DFT results

Calculations on BaNi3Cu2 [P6/mmm] with AM05 yield a volume of 14.8 Å³ per atom.

Calculations on trigonal LaMnO6Sb [P312, #149] (under biaxial strain of -2% in the (10-10) plane) with HSE yield a volume of 12.8 Å³ per atom.

With SevenNet-l3i5 (machine-learned potential), we obtain for cubic Ba4O12PbZr3 [Im-3m, #229] a volume of 15.6 Å³ per atom.

Calculations on tetragonal PtRhTaZn [I-4m2, #119] with BEEF-vdW yield a volume of 15.4 Å³ per atom.

Calculations on monoclinic Al2AsGa3N4 [Cm, #8] with r²SCAN yield a volume of 12.7 Å³ per atom.

With GGA-PBEsol, we obtain for Ag3TiF7 [R3m] (-1% uniaxial strain along [11-20]) a volume of 13.0 Å³ per atom.

With PET-OMAD-S (machine-learned potential), we obtain for zincblende magnesium selenide (under biaxial strain of +2.4% in the (001) plane) a volume of 26.4 Å³ per atom.

With r²SCAN, we obtain for tetragonal Ga4Ge2SeTe [I-4, #82] a volume of 25.1 Å³ per atom.

Calculations on orthorhombic Ca2InZn2 [Immm, #71] with PET-MAD-S 1.6 (machine-learned potential) yield a volume of 24.2 Å³ per atom.

Experimentally, GaInO3 (P63/mmc) has a volume of 11.42 Å³/atom (diffraction). With GGA-PBEsol, we obtain for rhombohedral GaInO3 [R3c, #161] a volume of 11.0 Å³ per atom.

With WC, we obtain for RbBaHgBi [F-43m] a volume of 37.0 Å³ per atom.

Experimentally, SrF2 (Fm-3m) has a volume of 16.26 Å³/atom (diffraction). With PET-OMAD-S (machine-learned potential), we obtain for strontiofluorite (strontium fluoride) a volume of 15.9 Å³ per atom.

Calculations on trigonal AlBaSiSrZn2 [P3m1, #156] with WC yield a volume of 25.7 Å³ per atom.

With r²SCAN, we obtain for rhombohedral Au2Ir2Ni [R-3m, #166] a volume of 14.9 Å³ per atom.

Calculations on trigonal Al2InP3 [P3m1, #156] (under biaxial strain of +0.5% in the (0001) plane) with GGA-PBEsol yield a volume of 22.1 Å³ per atom.

Calculations on tetragonal Ge3La4Ru4Si [I4mm, #107] with r²SCAN yield a volume of 22.1 Å³ per atom.

Calculations on orthorhombic MoSiV2 [Ama2, #40] with optB88-vdW yield a volume of 13.5 Å³ per atom.

With DFT-LDA, we obtain for monoclinic Al2Bi3Ga3Sb2 [C2, #5] a volume of 29.6 Å³ per atom.

With r²SCAN, we obtain for trigonal AlAsGa3N3 [P3m1, #156] a volume of 13.7 Å³ per atom.

When unstrained MgAl2O4 (Fd-3m) is measured, the volume is 9.87 Å³/atom (diffraction). With GGA-PBEsol, we obtain for MgAl2O4 spinel [Fd-3m] (-4.5% uniaxial strain along [111]) a volume of 9.3 Å³ per atom.

Calculations on KNaMgTe2 [I-4m2] with DFT-LDA yield a volume of 31.1 Å³ per atom.

Calculations on tetragonal AlCu2Ta [P4/mmm, #123] with GGA-PBEsol yield a volume of 13.6 Å³ per atom.

With DFT-LDA, we obtain for trigonal SnTe4Ti [P3m1, #156] (under biaxial strain of -1.5% in the (0001) plane) a volume of 27.1 Å³ per atom.

With TM, we obtain for tetragonal MgMoRh2 [P4/mmm, #123] a volume of 14.6 Å³ per atom.

With SOGGA11, we obtain for orthorhombic GaHf2In3Pd6 [Cmmm, #65] a volume of 18.1 Å³ per atom.

Calculations on Ag2SnSTeSe [Cc] with optPBE-vdW yield a volume of 29.5 Å³ per atom.

With PET-OMat-S (machine-learned potential), we obtain for rock-salt BaO [Fm-3m] (at 1 GPa) a volume of 21.8 Å³ per atom.

When unstrained TaSe2 (P63/mmc) is measured, the volume is 21.75 Å³/atom (diffraction). With r²SCAN+D3(BJ), we obtain for rhombohedral TaSe2 (tantalum diselenide) [R-3m, #166] (-1.5% uniaxial strain parallel to [11-20]) a volume of 22.2 Å³ per atom.

Calculations on tetragonal Ag2GeHgTe4 [I-4, #82] (under biaxial strain of +0.75% in the (001) plane) with r²SCAN yield a volume of 32.5 Å³ per atom.

Calculations on rhombohedral LiS2Y [R-3m, #166] with GGA-PBEsol yield a volume of 19.6 Å³ per atom.

Calculations on CdGaAsS [R3m] with GGA-PBEsol yield a volume of 23.6 Å³ per atom.

Calculations on orthorhombic AlGaTe3 [Cmc2_1, #36] with r²SCAN+D3(BJ) yield a volume of 29.3 Å³ per atom.